First-principles data

Calculations on the (100) surface of Fe3NiP2 in Pmn21 (5.3 Å film) with r2SCAN meta-GGA yield a magnetization M of 1.15 μB per atom.
Calculations on a 2D sheet of CrTaSe4 in Pmn21, No. 31 (1 layer) with rev-vdW-DF2 yield a magnetization M of 0.43 μB per atom.
With r2SCAN meta-GGA, we obtain for CoPd in Pmmm a magnetization M of 1.11 μB per atom. Experimentally, CoPd (Fm-3m) has a saturation moment per atom of 1.16 μB (extrapolated to 0 K and infinite field, magnetic induction).
With vdW-DF-cx, we obtain for Be3FeCoZn3 in P-4m2, No. 115 a magnetization M of 0.24 μB per atom.
Calculations on HfVO4 in P21 with HSE06 hybrid DFT yield a magnetization M of 0.17 μB per atom.
With DFT (PBEsol), we obtain for L10 MnGa in P4/mmm a magnetization M of 1.26 μB per atom.
Calculations on MnCoPdNi in Pmm2, No. 25 with revPBE yield a magnetization M of 1.56 μB per atom.
With DFT (PBEsol), we obtain for Ti2TaNbO8 in Immm, No. 71 a magnetization M of 0.08 μB per atom.
With HSE06 hybrid DFT, we obtain for LaGdPt2Bi2 in P-4m2, No. 115 a magnetization M of 1.19 μB per atom.
With WC, we obtain for the (111) surface of L12 Ni3Pd in Pm-3m (4.2 Å film) a magnetization M of 0.62 μB per atom.
With DFT (PBEsol), we obtain for the (100) facet of CrFeAs in P4/nmm, No. 129 (8.9 Å film) (remark: doubtful) a magnetization M of 0.72 μB per atom.
Calculations on TiVO4 in I-4m2, No. 119 with HSE06 hybrid DFT yield a magnetization M of 0.17 μB per atom.
With DFT (PBE), we obtain for CoFe in Imma, No. 74 a magnetization M of 2.16 μB per atom. As measured, CoFe (Pm-3m) has a saturation moment per atom of 2.5 μB (0 K).
With DFT (PBE), we obtain for the (110) facet of PtPdCo2 in Pmmm, No. 47 (4.4 Å film) a magnetization M of 1.20 μB per atom.
With RPBE, we obtain for the (110) facet of L10 PdNi (9.4 Å film) a magnetization M of 0.59 μB per atom.
Calculations on a 2D sheet of AgCrP2Se6 in C2, No. 5 (2 layers) with r2SCAN meta-GGA yield a magnetization M of 0.30 μB per atom.
With r2SCAN meta-GGA, we obtain for Fe3NiSi2 in Amm2 a magnetization M of 1.06 μB per atom.
Calculations on FeCoNi in P3m1, No. 156 with optB88-vdW yield a magnetization M of 1.51 μB per atom. When Fe0.3333Co0.3333Ni0.3333 (alloy, Fm-3m) is measured, the saturation moment per atom is 1.7 μB (5 K, SQUID magnetometry).
Calculations on Fe2O3 in R-3c, No. 167 with DFT-LDA yield a magnetization M of 0.40 μB per atom. In the lab, it shows a saturation moment per atom of 0.002 μB (α (hematite), in a saturating field, along perpendicular to [111], weak ferromagnetic moment of canted antiferromagnet).
Calculations on MgMnRh4O8 in F-43m, No. 216 with RPBE yield a magnetization M of 0.36 μB per atom.
With DFT (PBEsol), we obtain for HfTaCrN3 in Imm2, No. 44 a magnetization M of 0.32 μB per atom.
Calculations on the (110) surface of L10 FePd in P4/mmm (5.7 Å film) with BLYP yield a magnetization M of 1.71 μB per atom.
Calculations on the (100) facet of MnFe6 in C2/m, No. 12 (8.7 Å film) with DFT (PBEsol) yield a magnetization M of 2.20 μB per atom.
Calculations on the (110) facet of tetrataenite (NiFe) (10.5 Å film) with DFT (PBEsol) yield a magnetization M of 1.68 μB per atom.
With r2SCAN meta-GGA, we obtain for the (010) facet of Fe2Co in Fmmm, No. 69 (9.9 Å film) a magnetization M of 2.44 μB per atom.
Calculations on Cu2Sb-type MnAlGe in P4/nmm with DFT (PBEsol) yield a magnetization M of 0.61 μB per atom. In experiments on it, the saturation moment per atom is 0.567 μB (Cu2Sb type).
Calculations on the (110) facet of rock-salt EuO (8.8 Å film) with r2SCAN meta-GGA yield a magnetization M of 3.50 μB per atom.
Calculations on YNi5 in P6/mmm with DFT (PBEsol) yield a magnetization M of 0.25 μB per atom.
With DFT (PBE), we obtain for the (110) facet of Co in Fm-3m, No. 225 (16.2 Å film) a magnetization M of 1.68 μB per atom.
With revPBE, we obtain for the (001) surface of Mn2AlSb in P21 (9.9 Å film) a magnetization M of 1.40 μB per atom.
Calculations on TiAlO3 in R3c with SCAN yield a magnetization M of 0.20 μB per atom.
Calculations on MnZnCl4 in C2/m, No. 12 with vdW-DF yield a magnetization M of 0.83 μB per atom.